Comparing methods with experiment: volume

### SiO2 (Fd-3m)
| source | value | notes |
|---|---|---|
| DFT (PBE) | 17.31 Å³/atom | calculated |
| HSE06 hybrid DFT | 16.87 Å³/atom | calculated |
| DFT-LDA | 16.87 Å³/atom | calculated |
| PET-MAD-S 1.6+D3(BJ) (machine-learned potential) | 16.84 Å³/atom | calculated |
| r2SCAN meta-GGA | 16.9 Å³/atom | calculated |
| experiment | 15.04 Å³/atom | diffraction |

### BaY2NiO5 (Immm)
| source | value | notes |
|---|---|---|
| r²SCANh | 13.57 Å³/atom | calculated |
| r2SCAN meta-GGA | 13.62 Å³/atom | calculated |
| r²SCAN+U | 13.7 Å³/atom | calculated |
| DFT (PBE) | 13.85 Å³/atom | calculated |
| r²SCAN+U+rVV10 | 13.56 Å³/atom | calculated |
| experiment | 13.65 Å³/atom | diffraction |
| experiment | 13.63 Å³/atom | 294 K, diffraction |
| experiment | 13.63 Å³/atom | diffraction |

### α-SnS (Pnma)
| source | value | notes |
|---|---|---|
| DFT (PBEsol) | 23.41 Å³/atom | calculated |
| PBE0 | 25.28 Å³/atom | calculated |
| DFT (PBE) | 25.63 Å³/atom | calculated |
| HSE06 hybrid DFT | 25.27 Å³/atom | calculated |
| r2SCAN meta-GGA | 25.53 Å³/atom | calculated |
| experiment | 24.31 Å³/atom | diffraction |

### SrMgP2O7 (P21/c)
| source | value | notes |
|---|---|---|
| r2SCAN meta-GGA | 12.75 Å³/atom | calculated |
| HSE06 hybrid DFT | 12.9 Å³/atom | calculated |
| experiment | 12.72 Å³/atom | 293 K, diffraction |

### C4H6N6O (Cc)
| source | value | notes |
|---|---|---|
| r²SCAN+rVV10 | 9.08 Å³/atom | calculated |
| experiment | 9.79 Å³/atom | 296 K, diffraction |

### HoB2 (P6/mmm)
| source | value | notes |
|---|---|---|
| PBE0 | 11.8 Å³/atom | calculated |
| DFT-LDA | 11.33 Å³/atom | calculated |
| PBE+D3 | 11.61 Å³/atom | calculated |
| HSE06 hybrid DFT | 11.8 Å³/atom | calculated |
| r2SCAN meta-GGA | 11.88 Å³/atom | calculated |
| experiment | 11.85 Å³/atom | diffraction |

### Th2Fe17 (R-3m)
| source | value | notes |
|---|---|---|
| DFT (PBEsol) | 12.71 Å³/atom | calculated |
| r2SCAN meta-GGA | 14.12 Å³/atom | calculated |
| MACE-MPA-0 (machine-learned potential) | 13.91 Å³/atom | calculated |
| experiment | 13.95 Å³/atom | diffraction |

### CHKN4O (P21/c)
| source | value | notes |
|---|---|---|
| r²SCAN+rVV10 | 12.26 Å³/atom | calculated |
| experiment | 13.24 Å³/atom | 298 K, diffraction |

### RbScHBP2O9 (P-1)
| source | value | notes |
|---|---|---|
| r2SCAN meta-GGA | 12.39 Å³/atom | calculated |
| experiment | 12.35 Å³/atom | 293 K, diffraction |

### AgScCr2O8·2H2O (P-1)
| source | value | notes |
|---|---|---|
| r2SCAN meta-GGA | 11.14 Å³/atom | calculated |
| r²SCAN+rVV10 | 10.86 Å³/atom | calculated |
| experiment | 11.36 Å³/atom | diffraction |

### BaCe2MnS5 (I4/mcm)
| source | value | notes |
|---|---|---|
| r2SCAN meta-GGA | 24.09 Å³/atom | calculated |
| experiment | 24.13 Å³/atom | diffraction |

### C7H7NO3S (P-1)
| source | value | notes |
|---|---|---|
| rVV10 | 9.798 Å³/atom | calculated |
| r²SCAN+rVV10 | 9.61 Å³/atom | calculated |
| HSE06+D3 | 10.05 Å³/atom | calculated |
| PET-MAD-S 1.6+D3(BJ) (machine-learned potential) | 9.845 Å³/atom | calculated |
| r²SCAN+D3(BJ) | 9.735 Å³/atom | calculated |
| experiment | 10.10 Å³/atom | 120 K, diffraction |

### GdTiGe (I4/mmm)
| source | value | notes |
|---|---|---|
| DFT (PBEsol) | 20.65 Å³/atom | calculated |
| PET-OMat-S (machine-learned potential) | 21.57 Å³/atom | calculated |
| r2SCAN meta-GGA | 21.5 Å³/atom | calculated |
| DFT (PBE) | 21.6 Å³/atom | calculated |
| experiment | 21.28 Å³/atom | diffraction |
| experiment | 21.33 Å³/atom | diffraction |

### rhombohedral PbNb2O6 (R3m)
| source | value | notes |
|---|---|---|
| HSE06 hybrid DFT | 13.89 Å³/atom | calculated |
| r²SCAN+rVV10 | 13.45 Å³/atom | calculated |
| r²SCANh | 13.68 Å³/atom | calculated |
| r2SCAN meta-GGA | 13.77 Å³/atom | calculated |
| experiment | 13.62 Å³/atom | diffraction |

### K2Fe2O(C2O4)2Cl2·4H2O (Fdd2)
| source | value | notes |
|---|---|---|
| r²SCAN+U+rVV10 | 12.15 Å³/atom | calculated |
| experiment | 12.59 Å³/atom | 100 K, diffraction |

### PaBr4 (I41/amd)
| source | value | notes |
|---|---|---|
| DFT (PBEsol) | 30.41 Å³/atom | calculated |
| MACE-MPA-0 (machine-learned potential) | 32.55 Å³/atom | calculated |
| r2SCAN meta-GGA | 32.17 Å³/atom | calculated |
| r²SCAN+rVV10 | 31.21 Å³/atom | calculated |
| SevenNet-l3i5 (machine-learned potential) | 32.78 Å³/atom | calculated |
| experiment | 30.98 Å³/atom | diffraction |